DFT results

| Formula | Symmetry | Case | Functional | Remark | Result | experiment |
|---|---|---|---|---|---|---|
| Na6OS5 | P31m, no. 157 | - | HSE06@PBE | - | calculated band gap 2.1 eV | - |
| Os | P63/mmc | +1.5% biaxial strain in the (0001) plane | DFT (LDA) | - | N(E) within ~0.2 eV of EF 0.588 states/eV per atom; Fermi-surface average of vF 7.807 10⁵ m/s | - |
| BiLaS3 | P3m1, no. 156 | - | PET-OMat-S (machine-learned potential) | - | bulk modulus 51 GPa | - |
| NbS8W3 | Cm, no. 8 | uniaxially strained by -1% along [010] | GFN1-xTB (tight binding) | - | N(E) within ~0.4 eV of EF 0.543 states/eV per atom; strain energy per atom 0.838 meV/atom; axial stress under uniaxial loading (tensile positive) -1.706 GPa | - |
| CuAu-I ordered As2GaIn | - | ε_biax = -0.8% in the (001) plane | DFT (r2SCAN) | - | average volume per atom 25 Å3/atom | - |
| Mn5Pt2Re | Amm2, no. 38 | uniaxially strained by -0.8% along [001] | DFT-PBEsol | - | a-axis length 4.080 angstrom; b-axis length 5.285 angstrom; lattice parameter c 8.926 angstrom; ρ_calc 14.68 g/cc; nearest-neighbor distance averaged over all atoms 2.425 angstrom; distance from platinum to the closest atom in its first coordination shell 2.520 angstrom | - |
| calcium difluoride | Pnnm, no. 58 | - | r2SCAN+D4 | - | lowest optical-branch frequency at the BZ center (negative for an imaginary mode) 36.96 cm-1; average ε∞ 2.028; zero-frequency electronic refractive index (directional average) 1.424 | CaF2 (Fm-3m): electronic permittivity = 2.04; CaF2 (phase not stated): refractive index = 1.434 (polycrystal, at 587.6 nm, hot-pressed, Irtran 3) |
| CoOSZn | P3m1, no. 156 | ε_biax = -1.2% in the (0001) plane | DFT-PBEsol | - | average volume per atom 14 Å3/atom | - |
| LaRu4P12 | Im-3 | -1.6% biaxial strain in the (111) plane | DFT-PBEsol | - | average volume per atom 15 Å3/atom | - |
| BSbO4 | P3121 | - | DFT-PBE | - | average volume per atom 12 Å3/atom | - |
| NaMg14V | P-6m2 | +0.8% biaxial strain in the (0001) plane | DFT-PBEsol | - | ε⊥ (normal to the (0001) plane) -0.398 % | - |
| O6ScSr2Ta | P4/mmm, no. 123 | shear strain of +1.8% between the [110] and [001] directions | DFT-PBE | doubtful | harmonic mean of the directional hole effective masses 1.494 m_0 | - |
| epsilon-indium(II) selenide | - | - | PBE+D3(BJ) | doubtful: the gap is so narrow that the bands may be inverted | harmonic mean of the directional hole effective masses 0.094 m_0 | InSe (hexagonal): hole mass = 0.5 m_e (in the basal plane) |
| BFePd | Ima2, no. 46 | with the lattice vectors of FeCoB | DFT-PBEsol | - | N(E) within ~0.2 eV of EF 0.715 states/eV per atom; spin polarization around the Fermi energy -36.28 %; largest local magnetic moment (spin contribution) 1.585 Bohr magnetons | - |
| MoS2Se6W3 | P3m1, no. 156 | ε_biax = -1.6% in the (0001) plane | PBE+D3(BJ) | - | average volume per atom 19 Å3/atom | - |
| ThOS | P4/nmm | - | SevenNet-l3i5 (machine-learned potential) | - | bulk modulus 127 GPa | bulk modulus = 201 GPa |
| Ag2CoGeO4 | P-3m1 | - | PBE+D3(BJ) | - | calculated band gap 0.0 eV | - |
| AuPdSn8 | C222, no. 21 | - | rSCAN | - | N(E) within ~0.2 eV of EF 0.364 states/eV per atom | - |
| NaInO2 | P4mm | - | DFT-PBE | - | calculated band gap 0.0 eV | NaInO2 (rhombohedral delafossite, R-3m): band gap = 3.9 eV (powder, diffuse reflectance spectroscopy) |
| K2NiF4-type distrontium titanate | - | ε_biax = +2% in the (110) plane | PW91 | - | average volume per atom 14 Å3/atom | unstrained Sr2TiO4 (I4/mmm): volume = 13.58 Å³/atom (diffraction) |
| Zr2WTiSi4 | Pm | -0.8% uniaxial strain along [100] | DFT (r2SCAN) | - | average volume per atom 16 Å3/atom | - |
| Al3InSe8Zn2 | C2, no. 5 | - | DFT-PBEsol | - | average volume per atom 24 Å3/atom | - |
| CsCo2F7 | Cmmm | - | DFT (r2SCAN) | - | net magnetic moment μ 0.0 μB/atom | - |
| germanium(II) selenide | P63mc, no. 186 | - | hybrid DFT (HSE06) | - | calculated minimum direct energy gap 1.673 eV | GeSe (orthorhombic layered, Pnma): smallest direct gap = 1.21 eV (300 K, photoreflectance) |
| GeO8Si2Sn | Imm2, no. 44 | - | AM05 | doubtful: it includes the strain energy of another functional's geometry | formation energy from the elements -2.0 eV per atom | - |
| Ga3InO6 | Cm, no. 8 | - | MACE-MPA-0+D3(BJ) (machine-learned potential) | - | formation energy from the elements -2.0 eV per atom | - |
| BrGaS | Pmmn, no. 59 | - | rev-vdW-DF2 | doubtful | harmonic mean of the directional hole effective masses 0.683 m_0 | - |
| Ge2PbSi | Pmm2, no. 25 | uniaxially strained by -0.8% along [100] | PBE+SOC | - | calculated band gap 0.0 eV | - |
| SiO2 | Ima2 | +1.5% biaxial strain in the (001) plane | DFT-PBEsol | - | electron band mass 0.60 m_0 | SiO2 (amorphous): electron mass = 0.5 m_e (film, tunnelling effective mass, thermally grown thin oxide, Fowler-Nordheim tunnelling) |
| ScYN2 | C2/m | - | DFT (LDA) | - | average volume per atom 12 Å3/atom | - |
| dibismuth tritelluride | - | sheet | r2SCAN+D3(BJ) | - | electron band mass 0.11 m_0 | - |
| CdI2-type hafnium(IV) sulfide | - | - | optB88-vdW | - | lowest optical-branch frequency at the BZ center (negative for an imaginary mode) 147.6 cm-1 | - |